DFT results

We ran HSE06 without dispersion (on r2SCAN+rVV10's structures) on GaTeCl [Pnnm] (scheme: MBD-FI, parts: layers) and found that its exfoliation energy (HSE06, no vdW correction) is -0.9 meV/Å². We ran r2SCAN+rVV10 on GdAg3Br6 [C2] (remark: the magnetic order is undecided) and found that its magnetic moment per atom is 0.70 μB per atom. We ran a hydrogen-like model (on r2SCAN's band mass) on a H_i center in imiterite (Ag2HgS2) [P2_1/c] (remark: a hydrogen-like estimate) and found that its depth of the donor charge transition level from the CBM is 0.01 eV and its trap depth of the deepest defect level, relative to the nearest band edge is 0.01 eV. We ran DFT (r2SCAN) on HoCo2Si2 [I4/mmm] and found that its formation energy from the elements is -0.78 eV/atom. We ran DFT (r2SCAN) on the (110) surface of beta-Zr [Im-3m] and found that its γ_surf is 1.56 J/m2. Measurements on Zr (α (hcp), P63/mmc) find a mean surface energy of 1.9 J/m². When the (101) surface plane of Au5InSi [P4/mmm] is calculated with DFT (r2SCAN), the γ_surf is 0.67 J/m2. When YSc3O6 [Ia-3] is calculated with PBE0, the magnetic moment per atom is 0.00 μB per atom. When Sc6Cu2O [P2_1/c] is calculated with DFT (r2SCAN), the compression modulus is 87 GPa. We ran DFT (r2SCAN) on the (112) surface plane of Pd6Si [Cmcm] and found that its γ_surf is 1.56 J/m2. We ran r2SCAN+rVV10 on Nb2PdSn [Fm-3m] and found that its magnetic moment per atom is 0.00 μB per atom. We ran a hybrid's calculation of manganese's light (HSE06 ΔSCF on r2SCAN+U's structure, scaled to measurement) on Sr4SnO6 [R-3c] (ion: Mn4+) and found that its E(²E) of Mn⁴⁺ is 1.83 eV. When ScAlCO [P6_3mc] is calculated with DD-RSH-CAM, the computed lowest direct band-to-band transition energy minus band gap in DD-RSH-CAM is 1.30 eV. We ran DFT (PBEsol) on Nb4GaC2 [P63/mmc] and found that its formation energy from the elements is -0.59 eV/atom. When BaLa3Te4 [Cmmm] is calculated with DFT (PBEsol), the formation energy from the elements is -1.62 eV/atom. We ran DFT (r2SCAN) on Ti2PtSi2 [C2/m] and found that its average volume per atom is 15.1 Å3/atom. When Tl4AgBr4F [Immm] is calculated with HSE06+D3, the average volume per atom is 30.7 Å3/atom.